Calculated properties

formula	space group	case	method	remark	calculated energy band gap [eV]	measured
rhombohedral BeCd₂ZnS₄ (11-20)	R3m, rhombohedral	film thickness 5.8 Å	HSE06	-	3.2	-
Ta₄W	-	(100)-oriented slab, film thickness ~7 Å, {210}-oriented with respect to the parent cubic axes, Mo in place of the outermost Ta	HISS	-	0.0	-
orthorhombic Ta₂AlC	Cmcm, orthorhombic	-	HSE12s	-	0.0	Ta2AlC (211 MAX phase, P63/mmc): band gap 0 eV (a metal, no gap)
tetragonal YAuBi₂ (101)	P4/nmm, tetragonal	film thickness 8.3 Å	r²SCAN	-	0.0	-
MnPtSe2S2	P2/m	-	rev-vdW-DF2	not the ground state	0.0	-
Ni6CuAgAl4	I4/mmm	-	HSE06	-	0.0	-
cubic K₂NiF₆	Fm-3m, cubic	-	HSE06	-	4.7	-
CoAl2Si2	C2/m	-	PBEsol	-	0.0	-
MgPdGa	-	(10-10)-oriented slab, approximately 8 Å thick, indexed in the ordered unit cell, with Al on the outermost Ga sites	PBEsol	-	0.0	-
monoclinic Ag₂Cr₂SnS₆ (110)	C2/m, monoclinic	film thickness 10.3 Å	HSE06	-	1.7	-
SrH2F4	Fddd	-	PBEsol	-	7.4	-
tetragonal Ca₄ZnO₅ (110)	I4, tetragonal	film thickness 10.4 Å	HISS	-	3.9	-
orthorhombic KPbF₂Br (100)	Cmcm, orthorhombic	film thickness 8.9 Å	HSE06	-	5.0	-
Mo2Se3Te	C2/m	sheet, 1 layer	HISS+SOC	-	1.7	Mo2Se3Te (alloy, P63/mmc): optical gap 1.42 eV (1 layer, photoluminescence peak)
monoclinic SrMg₂SbBi	Cm, monoclinic	-	RS-DDH+SOC	-	0.9	-
ScAgGa	-	(100)-oriented slab, thickness ≈ 9 Å, indexed as {11-20} in the underlying hexagonal cell, Au substituted for the outermost Ag	HSE06	-	0.0	-